Simulation summary

## K2NiF4-type cesium tetrachlorocadmate (I4/mmm, #139)
DD-r²SCANH with spin-orbit coupling results
calculated band gap: 6.5 eV
experimental value: Cs2CdCl4 (Ruddlesden-Popper n=1, I4/mmm): optical gap 4.91 eV (nanostructure, 11 nm, diffuse reflectance UV-vis)

## SiCl<sub>4</sub> at a temperature of 150 °C
B3LYP-D3(BJ) saddle energies with OrbMol vibrations in transition-state theory and a hole-coating simulation results
log10 of the exposure that coats the hole, in Pa·s: 6.06
log10 of the slower surface's coated share: -4.44

## spinel sodium molybdate
DFT (r2SCAN) results
hole self-trapping energy: 0.64 eV
depth of the self-trapped hole's level: 1.63 eV

## C15 LaOs<sub>2</sub>(111) slab (Fd-3m, #227)
DFT-PBE results
surface energy: 1.3 J/m2

## Fe<sub>8</sub>Be<sub>4</sub>Si<sub>4</sub>H (Pm, #6), ISPIN = 1
DFT (r2SCAN) results
density: 6.41 g/cm³
cohesive energy: 4.40 eV/atom
states at Fermi level: 0.935 per eV per atom

## SrAl2O4 (P6322)
DFT (r2SCAN) results
volume: 14 Å³/atom
experimental value: SrAl2O4 (P21): volume 13.71 Å³/atom (diffraction)

## Nb<sub>3</sub>V<sub>2</sub>Ge<sub>3</sub> (P6<sub>3</sub>/mcm, #193)
DFT (r2SCAN) results
calculated band gap: 0.0 eV

## Ba center in 30-nm-thick Ga<sub>24</sub>In<sub>12</sub>N<sub>36</sub>
VASP (HSE06 on PBE+U geometries) results
level above the valence edge: 1.067 eV
barrier to electron capture: 0.125 eV
log10 of the SRH lifetime: -8.42 s